Calculated properties

[DFT (LDA)] AgLaI₄ (space group No. 26): V/N = 37.0 Å3/atom
[rVV10] 2H-WSe2 (space group P63/mmc), -2% biaxial strain in the (0001) plane: V/N = 20.7 Å3/atom [observed: unstrained WSe2 (P63/mmc): volume = 20.15 Å³/atom (diffraction)]
[DFT (PBE)] CrTa (space group No. 65): V/N = 15.1 Å3/atom
[DFT (r2SCAN)] HfNbSnO₆ (space group No. 44): V/N = 10.7 Å3/atom
[r2SCAN+rVV10] TaB2 (space group P63/mmc): V/N = 9.7 Å3/atom [observed: TaB2 (P6/mmm): volume = 8.93 Å³/atom (diffraction)]
[PET-MAD-S 1.6 (machine-learned potential)] GaAs, at 3 GPa: V/N = 21.8 Å3/atom [observed: GaAs (F-43m) at ambient pressure: volume = 22.59 Å³/atom (diffraction)]
[rev-vdW-DF2] MgSn3Zn2O6 (space group P4mm): V/N = 17.3 Å3/atom
[MACE-MPA-0 (machine-learned potential)] In₆AlAs₇ (space group No. 8), +0.8% uniaxial strain along [100]: V/N = 28.7 Å3/atom
[PET-OMat-S (machine-learned potential)] TiVGe₄ (space group No. 22), +1% uniaxial strain along [010]: V/N = 15.6 Å3/atom
[DFT (LDA)] CoPt₇Ni₆ (space group No. 12), +1.5% uniaxial strain along [001]: V/N = 12.6 Å3/atom
[DFT (r2SCAN)] Ti₂Ag (space group No. 139), +2% biaxial strain in the (001) plane: V/N = 17.3 Å3/atom
[MACE-MPA-0 (machine-learned potential)] Mn₂Ni₄CdGa (space group No. 166): V/N = 13.1 Å3/atom